Pd₃AuSn₂Sb₆ in R3̄ | MACE-MPA-0 (machine-learned potential) (remark: without LO-TO splitting) | top zone-centre optical mode 174 cm^-1
Pt₄Al₅Ge in Cmmm | vdW-DF-C09 (remark: doubtful: it includes the strain energy of another functional's geometry) | ΔH_f -0.65 eV per atom
RhTeCl in C2/m | LC-ωPBE | calculated bandgap 6.20 eV [measured: band gap = 0.7 eV (295 K, transmission EELS excitation onset)]
NbIr₂Al in Fm3̄m | PBEsol+SOC | N(E) within ~0.2 eV of E_F 1.173 states/eV per atom